Calculated properties

According to PBE, Hf$_{3}$TiNb$_{2}$N$_{6}$ (space group No. 12) (-1.5% uniaxial deformation along [001]) has a volume of 11.0 Å³/atom.
At the MACE-MPA-0 (machine-learned potential) level, CdZn$_{5}$O$_{6}$ (space group No. 156) shows a volume of 13.1 Å³/atom.
At the PBEsol level, Ni$_{2}$MnGa (space group No. 225) ((001) biaxial strain, ε = +1%) shows a volume of 11.7 Å³/atom.
According to LDA, Sn$_{5}$S$_{4}$Se (space group No. 71) ((001) biaxial strain, ε = +2%) has a volume of 24.2 Å³/atom.
At the PBEsol level, SiPd (space group F-43m) (remark: doubtful) shows a volume of 19.5 Å³/atom. Measurements on SiPd (Pnma) find a volume of 14.65 Å³/atom (diffraction).
At the MACE-MPA-0 (machine-learned potential) level, zeta phase FeZn$_{13}$ ((001) biaxial strain, ε = -1%) shows a volume of 14.4 Å³/atom. In experiments on unstrained FeZn13 (C2/m), the volume is 14.66 Å³/atom (293 K, diffraction).
According to PBEsol, CO2 (space group I-42d) has a volume of 7.6 Å³/atom. Measurements on CO2 (Pa-3) find a volume of 14.82 Å³/atom (150 K, diffraction).
At the PBE level, Ta8C3N5 (space group Pmmm) (Pmmm order with 58% unlike pairs) shows a volume of 11.0 Å³/atom.
According to LDA, CsSnIBr$_{2}$ perovskite (space group No. 123) has a volume of 39.7 Å³/atom.
According to PBE, CrMoN$_{2}$ (space group No. 156) (P3m1-ordered, unlike-pair fraction 12%) (remark: doubtful) has a volume of 9.2 Å³/atom.
At the GFN1-xTB (tight binding) level, Ga2AlAs3 (space group Imm2) (-0.8% uniaxial strain along [010]) shows a volume of 23.1 Å³/atom.
According to PBEsol, t-zirconium dioxide ((001) biaxial strain, ε = +1.2%) has a volume of 11.3 Å³/atom. Measurements on unstrained ZrO2 (P42/nmc) find a volume of 11.13 Å³/atom (diffraction).
At the PBEsol level, W7Mo (space group P-4m2) (+2% uniaxial strain along [110]) shows a volume of 16.0 Å³/atom.
At the rSCAN level, HP-LaPtSn shows a volume of 23.9 Å³/atom. In the lab, LaPtSn (Pnma) shows a volume of 23.63 Å³/atom (diffraction).
According to PET-OMat-S (machine-learned potential), famatinite Cu$_{3}$SbS$_{4}$ (space group No. 121) ((100) biaxial strain, ε = -1.5%) has a volume of 19.6 Å³/atom. Measurements on unstrained Cu3SbS4 (I-42m) find a volume of 19.49 Å³/atom (diffraction).
At the revTPSS level, rock-salt RbBr (space group Fm-3m) shows a volume of 43.0 Å³/atom. In the lab, RbBr (Fm-3m) shows a volume of 40.65 Å³/atom (diffraction).